First-principles data

Crystal  Symmetry  System  Method  Remark  Result  experimental value
wurtzite-derived ZnSiN2  -  -  vdW-DF2  -  formation energy -0.74 eV per atom  -
Cs2Ga2BiAsO  Cm  -  r2SCAN meta-GGA  -  electron effective mass 0.26 electron masses  -
Al2Ru  No. 139  -  DFT (PBEsol)  -  formation energy -0.66 eV per atom  -
ZnV4C2Sb  No. 187  -  DFT (PBEsol)  without LO-TO splitting  highest zone-center phonon 697 cm⁻¹  -
MgCaTe2  P4/mmm  -  PET-OMat-S (machine-learned potential)  -  volume 30.0 Å³ per atom  -
Bi3Al3Cd2ZnTe3  No. 8  -  SevenNet-0 (machine-learned potential)  -  volume 33.9 Å³ per atom  -
AlTlCu2OSe3  No. 1  -  HSE06 hybrid DFT  -  electron effective mass 0.14 electron masses  -
Cd3ZnMg2Se4Te2  No. 8  -  r2SCAN+rVV10  -  formation energy -0.82 eV per atom  -
CuZnBa4O6  No. 12  -  sX-LDA  -  largest spin moment on one atom 0.760 μB  -
Hf6CNO  No. 149  -3% uniaxial strain along [1-100]  PET-OMAD-S (machine-learned potential)  -  energy relative to the unstrained cell 11.27 meV/atom; uniaxial stress, positive in tension -7.986 GPa  -
HfMgF6  No. 225  -  r2SCAN meta-GGA  -  volume 15.7 Å³ per atom  -
Ti2Te  P63/mmc  on the lattice of Pt2Te  r2SCAN meta-GGA  -  mean distance to the nearest neighbour 2.691 Å; mean distance from the Ti site to its 7 nearest neighbours 2.736 Å  -
double antiperovskite Na6OSI2  -  -  HSE06 hybrid DFT  -  theoretical band gap 3.42 eV  -
Pd2LaMgSi  No. 119  -  DFT (PBEsol)  -  lowest optical phonon at the zone centre (negative if imaginary) 73.47 cm⁻¹; resistivity from phonons at 300 K (in the basal plane) 41.41 μΩ cm; resistivity from phonons at 300 K (along c) 113.5 μΩ cm; electron-phonon coupling constant λ 0.765; electrons' mean free path at 300 K 2.975 nm  -
La2Co2NiPtAs4  C222  -  DFT (PBEsol)  -  volume 17.5 Å³ per atom  -
Cu2CdSiS4  Pmn21  at 10 GPa  r2SCAN meta-GGA  without LO-TO splitting  highest zone-center phonon 579 cm⁻¹  -
AcLi2NaP2  No. 164  -  SCAN+rVV10  doubtful: the cell isn't fully relaxed  theoretical smallest direct gap 1.429 eV  -
TiTa2VC3  R3m  -  r2SCAN meta-GGA  -  formation energy -0.71 eV per atom  -
NbLi3O4  No. 139  -0.75% biaxial strain in the (110) plane  HSE06 hybrid DFT  -  volume 8.8 Å³ per atom  unstrained NbLi3O4 (C2/m): volume = 9.48 Å³/atom (300 K, diffraction)
Ba2SeH2  No. 164  -  BEEF-vdW  -  electron effective mass 0.69 electron masses  -
CdPb3STe3  No. 160  -  PBE0  -  theoretical smallest direct gap 1.697 eV  -
Ga2Na2O2SSe  No. 6  -1% biaxial strain in the (001) plane  DFT (PBEsol)  without LO-TO splitting  highest zone-center phonon 693 cm⁻¹  -
LuZn3InO6  R3m  -  SevenNet-l3i5+D3(BJ) (machine-learned potential)  -  volume 13.2 Å³ per atom  -
AgMoFr2Cl6  No. 225  -  optPBE-vdW  -  lowest optical phonon at the zone centre (negative if imaginary) 40.98 cm⁻¹  -
L12 Ru3Nb  No. 221  -1% uniaxial strain along [001]  HSE06 hybrid DFT  -  volume 14.2 Å³ per atom  -
Sn3Ni4Cu2Sb3  No. 155  -  DFT (PBEsol)  -  density of states within about 0.4 eV of the Fermi level 0.432 states/eV per atom; shear modulus (Hill average) 56.32 GPa; Young's modulus (Hill average) 145.7 GPa; highest zone-centre vibration of the computed cell 258.3 cm⁻¹; energy of mixing from Ni2SnSb and Cu2SnSb in the P-6m2 structure -0.710 meV/atom; Poisson's ratio (Hill average) 0.294  -
PdBaH2  No. 166  -  AM05  -  electron effective mass 0.29 electron masses  -
Zr2Hf2As  No. 164  -  r2SCAN meta-GGA  -  density of states within about 0.2 eV of the Fermi level 0.781 states/eV per atom  -
ZnScRbBr6  No. 149  -  DFT-LDA  doubtful: it includes the strain energy of another functional's geometry  formation energy -1.71 eV per atom  -
InLaSe2  No. 160  on the lattice of YInSe2  DFT (PBEsol)  without LO-TO splitting  highest zone-center phonon 170 cm⁻¹  -
Pb3HgSnS5  R3m  -  r2SCAN meta-GGA  doubtful  electron effective mass 0.19 electron masses  -
Zn6SeSTe4  No. 23  -1.6% biaxial strain in the (010) plane  HSE06 hybrid DFT  -  volume 23.4 Å³ per atom  -